Crystal	Symmetry	System	Method	Mean atomic volume [Å^3/atom]	expt.
MgTiO3	I4/mcm	-	DFT-PBEsol	10.3	MgTiO3 (R-3): volume 10.25 Å³/atom (diffraction)
ordered Si0.25Ge0.75	P6_3mc	-	GFN1-xTB (tight binding)	23.7	-
ordered Sn0.5Si0.5O2	P-3m1	-	SevenNet-0 (machine-learned potential)	22.5	-
Na6NP	P-6m2	-	DFT-PBE	20.5	-
BaTiO2 (barium titanium oxide)	R3m	-	DFT-PBE	18.4	-
LiAg5Pb2	Pm	-	DFT-PBEsol	18.7	-
Ti3IrSi4	Pm	-1% biaxial strain in the (001) plane	DFT-r2SCAN	14.3	-
Mg2Cd3HgTe6 (magnesium cadmium mercury telluride)	Cm	+2% equibiaxial strain in (100)	DFT-PBE	36.2	-
Be3ZnO4 (beryllium zinc oxide)	Amm2	uniaxial [010] strain of +0.75%	MACE-MPA-0 (machine-learned potential)	8.7	-
Th-Au compound ThAu2	P6/mmm	1.5 GPa	DFT-r2SCAN	22.4	ThAu2 (P6/mmm) at ambient pressure: volume 22.06 Å³/atom (diffraction)
SnWS3Se	P3m1	+2% equibiaxial strain in (0001)	r²SCAN+D3(BJ)	21.4	-
Pd-Pt-Ni compound Pd2Pt3Ni3	Pmmm	-	EAM (force field)	13.3	-